formula & space group & functional & mean atomic volume [Å³ per atom] & experimental value \\
\hline
trigonal Sn6Cu4AuCo & P-3m1, no. 164 & r2SCAN meta-GGA & 19 & - \\
monoclinic Cu6NiSc2 & C2/m, no. 12 & r2SCAN meta-GGA & 13 & - \\
cubic NH4At & P-43m, no. 215 & HSE06 hybrid DFT & 15 & - \\
tetragonal zinc oxide (ZnO) & I4/m, no. 87 & HSE06 hybrid DFT & 14 & ZnO (P63mc): volume 11.90 Å³/atom (298 K, diffraction) \\
triclinic GaIn2AlRb4As4O2 & P1, no. 1 & r2SCAN meta-GGA & 26 & - \\
tetragonal Ni2Ru4LuY5 & I4/mmm, no. 139 & HISS & 19 & - \\
hexagonal Al3PdMg3Ge2 & P-62m, no. 189 & r2SCAN meta-GGA & 18 & - \\
Pt7Au2 & P-31m & PET-MAD-S 1.6 (machine-learned potential) & 16 & - \\